compound & space group & system & functional & remark & result & experiment \\
\hline
Pb$_4$Se$_2$STe & Cmmm & - & SevenNet-l3i5 (machine-learned potential) & - & formation energy -0.52 eV/atom & - \\
rhombohedral BaTiO$_3$ & R3m & +2.25% uniaxial strain along [11-20] & SevenNet-l3i5 (machine-learned potential) & - & volume 13.7 Å³/atom & unstrained BaTiO3 (R3m): volume 12.85 Å³/atom (diffraction) \\
TaMoAs$_2$ & Imm2 & +1% biaxial strain in the (100) plane & DFT (r2SCAN) & - & longest distance from As to its first shell of neighbours 2.621 Å; strain normal to the (100) plane -0.791 % & - \\
PbSi2CGe2 & P3m1 & +3% biaxial strain in the (11-20) plane & DFT (r2SCAN) & without LO-TO splitting & highest zone-center phonon 694 cm-1 & - \\
FeRh$_4$Ge$_3$ & P4/mmm & - & DFT (PBEsol) & without LO-TO splitting & highest zone-center phonon 217 cm-1 & - \\
Li2Ta3Nb3O16 & C2 & - & DFT (r2SCAN) & - & density 6.589 g/cm³; mean distance to the nearest neighbour 1.908 Å; lattice constant a 9.442 Å; lattice constant b 11.58 Å; lattice constant c 5.031 Å; β of the conventional cell 90.98 ° & - \\
ordered Sn$_{0.25}$Ge$_{0.75}$ & R3m & +1% biaxial strain in the (0001) plane & DFT (PBEsol) & - & density of states within about 0.2 eV of the Fermi level 0.073 states/eV per atom; energy relative to the unstrained cell 1.938 meV/atom; mean in-plane stress, positive in tension 1.271 GPa & - \\
Cu$_2$CrS$_4$ & P$\bar{4}$2m & +1% biaxial strain in the (001) plane & DFT (r2SCAN) & - & calculated smallest direct gap 0.582 eV & - \\
TiIrRuCu & Pmmm & - & DFT (PBEsol) & - & volume 13.3 Å³/atom & - \\
CsMgSbCl6 & P312 & - & DFT (r2SCAN) & - & formation energy -1.70 eV/atom & - \\
Ba$_2$ZnIn & P4/mmm & - & WC & - & formation energy -0.28 eV/atom & - \\
Ta$_3$NbSb$_4$O$_4$ & P1 & - & optPBE-vdW & - & density of states within about 0.4 eV of the Fermi level 0.436 states/eV per atom & - \\